First-principles data

Formula & Symmetry & System & Method & Remark & Result & lab value \\
\hline
WMoGe2Si2 & Amm2 & - & PBEsol & - & DOS within ~0.4 eV of E_F 0.189 states/eV per atom & - \\
Mo3Nb5 & P4/mmm, tetragonal & (1 1 0)-oriented surface, film thickness 9.1 Å & PBEsol & - & electron work function 4.54 eV & - \\
SnO & Pca21 & sheet, 2 layers & r²SCAN+rVV10 & - & EA 2.93 eV & SnO (P4/nmm): electron affinity 3.8 eV (printed film about 4 nm thick, UPS) \\
ordered Sn0.25Si0.75 & P1, triclinic & Vac_Sn× (site 2 of 2), Sn-rich limit, 32-atom supercell & PBEsol & - & ΔE_f 3.04 eV & - \\
CsHSe & - & (100)-cut slab, about 10 Å thick, orientation given in the ordered crystal's axes, with rubidium in place of the outermost cesium & HISS+SOC & - & EA 1.31 eV & - \\
Ba3Cr2O8 & R-3m, rhombohedral & Fe_Cr, substituted fraction x = 1/4 & PBEsol & - & a-axis length 5.689 Å; lattice constant c 21.20 Å; average distance from the dopant site to its 4 nearest neighbors 1.757 Å; atomic volume change ΔΩ/Ω_0 0.293 % & - \\
Co3Fe5Pt2 & P4/mmm, tetragonal & - & PBEsol & - & lowest Γ-point phonon frequency excluding acoustic modes (imaginary reported as negative) 60.68 cm⁻¹ & - \\
Sr2Mn2SnO8 & C2/m & (110) surface, 10.4 Å film & r²SCAN+rVV10 & - & IP 4.72 eV & - \\
Cu4SnZn8 & C2/m, monoclinic & Sn_Cu×, 26-atom supercell & r2SCAN & - & average displacement of first-nearest-neighbor atoms away from the defect site 0.140 Å; maximum atomic displacement in the host lattice 0.231 Å & - \\
In3Al2P3Sb2 & Imm2 & - & HSE06 & - & calculated electronic band gap 1.18 eV & - \\
HLuTe & P-6m2, hexagonal & (11-20)-oriented surface, film thickness 5.8 Å & r2SCAN & - & surface formation energy 0.87 J m-2 & - \\
Pt3Bi4Te2 & P31m & - & vdW-DF3-opt1 & - & DOS within ~0.4 eV of E_F 0.463 states/eV per atom & - \\
CrNi5Zn4 & P4/mmm, tetragonal & (1 1 0)-oriented surface, film thickness 7.3 Å & MACE-MPA-0 (machine-learned potential) & - & surface formation energy 1.67 J m-2 & - \\
Al2BiO6Ti & R3, rhombohedral & - & LDA & - & DOS within ~0.4 eV of E_F 0.384 states/eV per atom; spin polarization near the Fermi level 91.09 %; largest on-site spin moment 0.843 μB & - \\
AgO4PZn & I-4, tetragonal & (1 0 0)-oriented surface, film thickness 7.7 Å & SevenNet-0 (machine-learned potential) & - & surface formation energy 0.48 J m-2 & - \\
LuO4V & P2/c, monoclinic & (0 0 1)-oriented surface, film thickness 10.1 Å & HISS & - & IP 9.10 eV & - \\
Co2La & P6/mmm, hexagonal & Lu_La, substituted fraction x = 1/8 & PBEsol & - & substitutional energy -0.31 eV & - \\
Ag3Cu3P2S8 & P1 & Hg substituting for Cu (site 2 of 3), 1 in 6 & DD-r²SCANH & - & calculated maximum gap around the Fermi energy 0.849 eV; calculated highest occupied to lowest unoccupied eigenvalue gap 0.687 eV; net spin magnetic moment per cell 1 μB; largest on-site spin moment 0.238 μB & undoped Ag1.5Cu1.5PS4 (alloy, Pmn21): band gap 2.37 eV (diffuse reflectance) \\
CrPt2Ni & I-4m2 & Ag substituting for Ni, 1 in 8 & PBEsol & - & a-axis length 3.732 Å; lattice constant c 7.702 Å; average distance from the dopant site to its 12 nearest neighbors 2.721 Å; atomic volume change ΔΩ/Ω_0 1.571 % & - \\
trigonal Se & P3121 & Mo substituting for Se, 3.7% Mo & LDA & doubtful: the moment doesn't fit the electron count, so bands are partly filled on this k-mesh & net spin magnetic moment per cell 1 μB; largest on-site spin moment 0.834 μB & - \\
BiIrTh & F-43m, cubic & (1 1 0)-oriented surface, film thickness 9.6 Å & mTASK & - & calculated minimum direct band gap 0.241 eV & - \\
TiRh5As & P4/mmm & Ir substituting for Rh (11-fold site), 1 in 20 & HISS & - & DOS within ~0.4 eV of E_F 0.445 states/eV per atom & - \\
Cu2GeSe4Sr & Ama2, orthorhombic & B_Ge, substituted fraction x = 1/4 & SG4 & - & substitutional energy 0.90 eV & - \\
NbSe8W3 & Imm2, orthorhombic & - & HSE06 & - & DOS within ~0.4 eV of E_F 0.204 states/eV per atom & - \\